{"compound": "Cd3Ag5Zn8", "space_group": "Pm-3m", "method": "PBEsol", "remark": "doubtful: the cell and its end members may not have kept one structure", "energy of mixing from AgZn and CdZn in the Pm-3m structure [meV/atom]": -11.90}
{"compound": "CuPt-ordered GaP0.5As0.5", "method": "LDA", "theoretical widest gap near the Fermi level [eV]": 0.470, "theoretical gap between filled and empty levels [eV]": 0.470, "expt.": "GaP0.5As0.5 (alloy, F-43m): band gap 2.0 eV (300 K)"}
{"compound": "In2PBr(100)", "space_group": "Pmn21", "system": "film 8.3 angstroms in thickness", "method": "HSE06@PBE", "ionization energy [eV]": 5.22}
{"compound": "low quartz (silica)", "system": "(0001) surface, film 5.5 angstroms in thickness", "method": "PBE", "ionization energy [eV]": 8.26, "expt.": "SiO2 (amorphous): ionisation energy 9.4 eV"}
{"compound": "Au3CuIn2", "space_group": "P4mm", "system": "(110) surface, 7.5 Å film", "method": "PBEsol", "mean distance to the nearest neighbour [Å]": 2.764, "distance between the film's outermost nuclei [Å]": 5.350, "shortest distance between two atoms [Å]": 2.676}
{"compound": "Cs2PdI6(100)", "space_group": "I4/mmm", "system": "film 13.8 angstroms in thickness", "method": "r2SCAN", "theoretical band gap [eV]": 0.73}
{"compound": "GeSiO4", "space_group": "Cmmm", "system": "neutral Ge vacancy, 24-atom cell, from the pure elements", "method": "PBE", "defect formation energy [eV]": 10.13}
{"compound": "MgHgZn2O4(11-20)", "space_group": "P3m1", "system": "film 8.4 angstroms in thickness", "method": "WC", "ionization energy [eV]": 5.27}
{"compound": "InPb", "system": "(010)-oriented film, thickness ≈ 10 Å, indexed as {110} in the underlying cubic cell, Tl substituted for the outermost In", "method": "PBEsol", "density of states within about 0.2 eV of the Fermi level [states/eV per atom]": 0.508}
{"compound": "rock-salt titanium nitride", "space_group": "Fm-3m", "system": "S-for-N substitution (S_N), substituted fraction x = 1/16", "method": "LDA", "remark": "doubtful: it includes the strain energy of another functional's geometry", "substitution energy [eV]": 3.37}
{"compound": "TiTa2NbAl12", "space_group": "Pmmm", "system": "neutral Ta on the Al site (Ta_Al) (site 2 of 6), supercell size: 32 atoms, reference: pure elements", "method": "r2SCAN", "defect formation energy [eV]": 1.02}
{"compound": "Zn2HfSnO6", "space_group": "R3", "system": "neutral interstitial Cu atom (Cu_i), supercell size: 40 atoms, reference: pure elements", "method": "MACE-MPA-0 (machine-learned potential)", "defect formation energy [eV]": 3.06}
{"compound": "NiIrSi2(100)", "space_group": "Pmn21", "system": "film 3.4 angstroms in thickness", "method": "vdW-DF-cx", "remark": "doubtful: it includes the strain energy of another functional's geometry", "surface energy [J/m2]": 2.24}
{"compound": "D023 ZrAl3", "space_group": "I4/mmm", "method": "SevenNet-0 (machine-learned potential)", "volume [Å³/atom]": 17.5, "expt.": "volume 17.34 Å³/atom (diffraction)"}
{"compound": "2H-tin disulfide", "space_group": "P-3m1", "system": "ultrathin sheet, 2 layers thick", "method": "HSE06", "electron affinity [eV]": 4.99, "expt.": "SnS2 (P-3m1): electron affinity 4.16 eV (single crystal, 300 K, slight surface contamination, possible band bending, XPS and IPES)"}
{"compound": "ordered Hf0.75Zr0.25S2", "space_group": "P-3m1", "system": "neutral missing S atom (v_S) (site 3 of 4), 36-atom host supercell", "method": "PBE", "theoretical widest gap near the Fermi level [eV]": 0.793, "theoretical gap between filled and empty levels [eV]": 0.000}
{"compound": "Ti2InN3", "space_group": "P-3m1", "system": "neutral missing N atom (v_N) (next to 6 Ti), supercell size: 24 atoms, reference: pure elements", "method": "PBEsol", "defect formation energy [eV]": 3.96}
{"compound": "TaW6", "space_group": "C2/m", "method": "EAM (force field)", "volume [Å³/atom]": 16.1}
{"compound": "orthorhombic nickel germanide(010)", "space_group": "Pnma", "system": "film 5.1 angstroms in thickness", "method": "LDA", "density of states within about 0.4 eV of the Fermi level [states/eV per atom]": 0.531}
{"compound": "GeFe2O4", "space_group": "Fd-3m", "method": "PBEsol", "density of states within about 0.4 eV of the Fermi level [states/eV per atom]": 0.459, "spin polarisation near the Fermi level [%]": -98.92, "largest spin moment on one atom [μB]": 3.560, "expt.": "ordered moment 4.05 μB (for Fe, 1.8 K, neutron powder diffraction)"}
{"compound": "Sn3Si2GeO12", "space_group": "P1", "method": "WC", "remark": "doubtful: it includes the strain energy of another functional's geometry", "energy of formation [eV/atom]": -1.86}
{"compound": "Zr3C2", "space_group": "R-3c", "system": "Hf-for-Zr substitution (Hf_Zr), with 16.7% hafnium", "method": "LDA", "density of states within about 0.4 eV of the Fermi level [states/eV per atom]": 0.593}
{"compound": "In4Ga2Se3S3", "system": "sheet", "method": "PBEsol+D3(BJ)", "remark": "doubtful", "ionization energy [eV]": 6.06}
{"compound": "ordered Mg0.5Zn0.5O", "space_group": "P3m1", "system": "neutral missing O atom (v_O) (site 6 of 6), supercell size: 36 atoms, reference: pure elements", "method": "PBEsol", "defect formation energy [eV]": 3.87}